1. MgGeP2O8 in C2/m: PBEsol bulk modulus 93 GPa
2. HfPt2Se6 in R-3, No. 148, keeping the HfPt2S6 lattice: rVV10 computed band gap 0.17 eV
3. MgZnSe2 in R3m: MACE-MPA-0 (machine-learned potential) lowest optical phonon at the zone centre (negative if imaginary) 52.53 cm⁻¹
4. Fe2Co2Al in R-3m: r²SCAN volume 11.6 Å³ per atom
5. magnesium sesquicarbide in C2/m, No. 12: PBEsol computed band gap 1.67 eV
6. MgBeZn2Se4 in P3m1, No. 156: MS1 computed smallest direct gap 2.389 eV
7. Zn4AsPN6 in Cm, No. 8, (010) plane strained biaxially by +1%: PBEsol lowest optical phonon at the zone centre (negative if imaginary) 122.8 cm⁻¹, mean electronic relative permittivity 5.949, long-wavelength refractive index (mean over directions) 2.439
8. CoPt2Ni in P2/m, No. 10, (001) plane strained biaxially by +1.2%: LDA magnetic moment 0.77 μB per atom
9. tin disulfide in Pbca, No. 61: revM06 computed smallest direct gap 2.563 eV; vs observed: SnS2 (P-3m1): smallest direct gap 2.88 eV (optical measurement)
10. Gd2Cu2GeSn in P-6m2, No. 187: SevenNet-l3i5 (machine-learned potential) bulk modulus 75 GPa
11. chalcopyrite CuBSe2 in I-42d, No. 122, uniaxially strained by +1.5% along [110]: PET-MAD-S 1.6 (machine-learned potential) energy relative to the unstrained cell 1.499 meV/atom, uniaxial stress, positive in tension 1.904 GPa
12. KRbLaYTe4 in P2/m, No. 10, (001) plane strained biaxially by -0.8%: SOGGA (remark: without LO-TO splitting) highest zone-center phonon 168 cm⁻¹
13. ZnZr2Sn in I4/mmm, No. 139: r²SCAN density 7.530 g/cm³, mean distance to the nearest neighbour 3.047 Å, lattice constant a 4.354 Å, lattice constant c 8.526 Å, mean distance from the Zn site to its 12 nearest neighbours 3.058 Å
14. YScInN3 in Imm2, -1% biaxial strain in the (001) plane: r²SCAN volume 12.8 Å³ per atom
15. NaSnI3 in Cmc21, No. 36: r2SCAN+rVV10 volume 38.8 Å³ per atom
16. NaTi2BiO6 in R3, No. 146: HSE06 computed band gap 4.06 eV; vs observed: Bi0.5Na0.5TiO3 (rhombohedral perovskite, R3c): band gap 3.3 eV
17. Ta3Cr5 in P4/mmm: HSE06 (remark: without LO-TO splitting) highest zone-center phonon 377 cm⁻¹
18. Na4BaSb2 in R-3m, on the lattice of Na4BaAs2: evGW@r2SCAN computed band gap 2.05 eV
19. Cd2Zn3S4Se in Imm2, No. 44: r2SCAN+rVV10 formation energy -0.90 eV per atom
20. Cd3HgS4 in P3m1, No. 156: PBEsol volume 24.9 Å³ per atom
21. ZrSeTe in P-3m1, No. 164: GW (G0W0@PBE) density of states within about 0.2 eV of the Fermi level 0.181 states/eV per atom
22. Ba2SrCdS4 in P2/m, No. 10: GW (G0W0@r2SCAN) computed band gap 3.19 eV
23. rock-salt zinc telluride: LDA volume 21.8 Å³ per atom; vs observed: ZnTe (F-43m): volume 28.22 Å³/atom (diffraction)
24. Sb2ScAlO6 in R3m, No. 160: r2SCAN+rVV10 volume 12.8 Å³ per atom